{"formula": "ordered CuSn0.5Ge0.5O3", "sg": "R3, no. 146", "xc": "r2SCAN meta-GGA", "calculated bandgap energy [eV]": 0.0}
{"formula": "ordered Al0.25In0.25Ga0.5Sb", "sg": "P-4m2, no. 115", "xc": "DFT (PBE)", "calculated bandgap energy [eV]": 0.0}
{"formula": "tantalum(V) oxide", "sg": "Cmmm, no. 65", "case": "+2% (100) biaxial strain", "xc": "HSE06@PBE", "calculated bandgap energy [eV]": 3.9, "measured": "unstrained Ta2O5 (phase not stated): band gap = 3.9 eV"}
{"formula": "monoclinic MnLi2O3", "xc": "DFT-LDA", "calculated bandgap energy [eV]": 1.5, "measured": "band gap = 2.17 eV (powder, diffuse reflectance)"}
{"formula": "Tl", "sg": "P63/mmc", "case": "-1% biaxial strain in the (0001) plane", "xc": "DFT (PBE)", "calculated bandgap energy [eV]": 0.0, "measured": "unstrained Tl (P63/mmc): band gap = 0 eV (a metal, no gap)"}
{"formula": "ordered Mg0.25Cd0.5Zn0.25S", "sg": "P3m1, no. 156", "case": "20% unlike-species pairs, P3m1 ordering", "xc": "HSE06@PBE", "calculated bandgap energy [eV]": 2.4}
{"formula": "RuAs4", "sg": "P-1", "xc": "HSE06 hybrid DFT", "calculated bandgap energy [eV]": 1.1}
{"formula": "Hg2Zn2SeSTe2", "sg": "P3m1", "case": "+3% uniaxial strain along [0001]", "xc": "B3LYP", "calculated bandgap energy [eV]": 0.8}
{"formula": "GaCuI4", "sg": "P2/m, no. 10", "xc": "r2SCAN meta-GGA", "calculated bandgap energy [eV]": 0.0}
{"formula": "AlAg6Sb", "sg": "Pmm2, no. 25", "case": "uniaxially strained by +1% along [010]", "xc": "DFT (PBE)", "calculated bandgap energy [eV]": 0.0}
{"formula": "ordered Ti0.5Zr0.5O2", "sg": "I41/a, no. 88", "xc": "PW91", "calculated bandgap energy [eV]": 3.1, "measured": "Ti0.5Zr0.5O2 (alloy, Pbcn): band gap = 3.65 eV (diffuse reflectance at room temperature)"}
{"formula": "Ge3Ga2Te6", "sg": "R3m, no. 160", "case": "-2% (0001) biaxial strain", "xc": "rev-vdW-DF2", "calculated bandgap energy [eV]": 0.0}
{"formula": "ordered MoSe0.25S1.75", "sg": "Cm, no. 8", "xc": "HSE06@PBE", "calculated bandgap energy [eV]": 1.2}
{"formula": "TaHf2LaO8", "sg": "I-4, no. 82", "case": "constrained to the LuHf2TaO8 lattice", "xc": "DFT (PBE)", "calculated bandgap energy [eV]": 3.9}
{"formula": "AlCu", "sg": "P-6m2", "case": "+2% uniaxial strain along [1-100], other dimensions held", "xc": "DFT (PBE)", "calculated bandgap energy [eV]": 0.0, "measured": "unstrained AlCu (body-centered orthorhombic): band gap = 0 eV (metallic, no gap)"}
{"formula": "ordered Zr0.25Ti0.75Si0.75Ge0.25", "sg": "Pm, no. 6", "case": "+2.4% (001) biaxial strain", "xc": "DFT (PBE)", "calculated bandgap energy [eV]": 0.0}
{"formula": "HfTiO4", "sg": "P4/mmm", "case": "on the lattice of HfZrO4", "xc": "PBE0", "calculated bandgap energy [eV]": 3.3, "measured": "HfTiO4 (orthorhombic, Pbcn): optical gap = 3.42 eV (nanostructure, nanocrystalline sputtered film, allowed indirect transition, optical transmission)"}
{"formula": "BN", "sg": "P-6m2", "xc": "HSE03", "calculated bandgap energy [eV]": 5.4, "measured": "optical gap = 6.04 eV (deep-UV cryogenic micro-photoluminescence of the exciton)"}
{"formula": "Zn6CdSe3Te4", "sg": "R3m, no. 160", "xc": "LAK", "calculated bandgap energy [eV]": 0.8}
{"formula": "cadmium metastannate", "sg": "C2/m, no. 12", "case": "+1.6% (100) biaxial strain", "xc": "HSE06@PBE", "calculated bandgap energy [eV]": 2.2, "measured": "unstrained CdSnO3 (Pnma): optical gap = 3.0 eV (at an unstated temperature)"}
{"formula": "bismuth iron oxide", "sg": "P4mm, no. 99", "case": "+1.5% (001) biaxial strain", "xc": "rev-vdW-DF2", "calculated bandgap energy [eV]": 0.5}
{"formula": "PdSi", "sg": "Cmmm", "case": "on the lattice of TiSi", "xc": "DFT (PBEsol)", "calculated bandgap energy [eV]": 0.0, "measured": "unstrained PdSi (B31, Pnma): band gap = 0 eV (a metal, no gap)"}
{"formula": "ordered Sc0.5In0.5N", "sg": "P3m1, no. 156", "xc": "GW (G₀W₀@PBE)", "calculated bandgap energy [eV]": 2.0}
{"formula": "CuPt-ordered In0.5Al0.5P", "xc": "GW (G₀W₀@LDA)", "calculated bandgap energy [eV]": 2.0, "measured": "In0.5Al0.5P (zincblende random alloy, F-43m): smallest direct gap = 2.6 eV (film, low-temperature optical absorption)"}
{"formula": "ordered AlSe0.875S0.125", "sg": "P3m1, no. 156", "xc": "r2SCAN+D3(BJ)", "calculated bandgap energy [eV]": 1.5}
{"formula": "LaSr", "sg": "Cmmm, no. 65", "xc": "DFT (PBE)", "calculated bandgap energy [eV]": 0.0}
{"formula": "Mo5As4", "sg": "I4/m", "case": "+3.38% shear strain between [100] and [001]", "xc": "DFT (PBEsol)", "calculated bandgap energy [eV]": 0.0}
{"formula": "CdPbS2", "sg": "P4/mmm, no. 123", "xc": "DFT (PBE)", "calculated bandgap energy [eV]": 0.0}
{"formula": "TaVMo2P4", "sg": "Pmm2", "xc": "LAK", "calculated bandgap energy [eV]": 0.0}
{"formula": "ordered GaTe0.25Se0.75", "sg": "P3m1, no. 156", "case": "uniaxially strained by +2.4% along [11-20]", "xc": "PBE0@PBE", "calculated bandgap energy [eV]": 1.6}
{"formula": "Au2NaClBr2", "sg": "P3m1", "xc": "DFT (PBEsol)", "calculated bandgap energy [eV]": 0.0}
{"formula": "V2S3Se", "case": "sheet, on the lattice of Sn2S3Se", "xc": "DFT-LDA", "calculated bandgap energy [eV]": 0.0}